First-principles data

At the r²SCAN+rVV10 level, orthorhombic strontium zirconium oxide (Pnma) shows a bulk elastic modulus of 164 GPa. In the lab, it shows a bulk modulus of 157 GPa (powder, quoted from McKnight et al. and Knight and Bull).
At the r²SCAN+U level, sodium manganese oxide (Na₂Mn₃O₇) (P-1) shows a bulk elastic modulus of 92 GPa.
According to r²SCAN, the Y-Zr-Ir compound YZr₃Ir₂ (Pmc2₁) has a bulk elastic modulus of 123 GPa.
According to r²SCAN, Al₂C₂O₂ScY (R-3m) has a bulk elastic modulus of 173 GPa.
At the r²SCAN level, HoPt2 (Fd-3m) shows a bulk elastic modulus of 184 GPa.
At the r²SCAN level, Hg4SeS3 (P-43m) shows a bulk elastic modulus of 55 GPa.
According to r²SCAN, calcium manganese fluoride (CaMnF₆) (R-3) has a bulk elastic modulus of 15 GPa.
At the r²SCAN+rVV10 level, Cd₂Mg₂Se₃Te (P-4m2) shows a bulk elastic modulus of 49 GPa.
At the r²SCAN level, scandium titanium nitride (Sc₄TiN₅) (I4/mmm) shows a bulk elastic modulus of 226 GPa.
According to r²SCAN, As₂CoO₆ (P-31m) has a bulk elastic modulus of 172 GPa.
At the r²SCAN level, AlC₃Ta₄ MAX phase shows a bulk elastic modulus of 249 GPa. Experiment gives it a bulk modulus of 260 GPa.
At the r²SCAN+rVV10 level, BrSe₃Te₂ (P-1) shows a bulk elastic modulus of 15 GPa.
According to r²SCAN+U, LiNbO3-type LiO₃U has a bulk elastic modulus of 92 GPa.
At the r²SCAN level, KHo2CuSe4 (Cmcm) shows a bulk elastic modulus of 50 GPa.
At the r²SCAN+rVV10 level, copper vanadium selenide (Cu₃VSe₄) (P-43m) shows a bulk elastic modulus of 43 GPa.
At the r²SCAN+rVV10 level, AsIn₂Sb (P-4m2) shows a bulk elastic modulus of 52 GPa.
At the r²SCAN level, sodium tetratellurite (Na₂Te₄O₉) (P-1) shows a bulk elastic modulus of 31 GPa.
At the r²SCAN level, perovskite holmium scandate shows a bulk elastic modulus of 182 GPa.
At the r²SCAN level, calcium indium phosphide (CaIn₂P₂) (P6₃/mmc) shows a bulk elastic modulus of 60 GPa.
According to r²SCAN+rVV10, silver mercury tin selenide (Ag₂HgSnSe₄) (Pmn2₁) has a bulk elastic modulus of 45 GPa.
According to r²SCAN, AgCu₂PSe₄ (I-42m) has a bulk elastic modulus of 64 GPa.
At the r²SCAN level, strontium calcium silicide (SrCa₃Si₄) (Pmm2) shows a bulk elastic modulus of 53 GPa.
According to r²SCAN, γ-lithium metaaluminate has a bulk elastic modulus of 101 GPa.
According to r²SCAN, the Nb-In compound NbIn (P4/mmm) has a bulk elastic modulus of 137 GPa.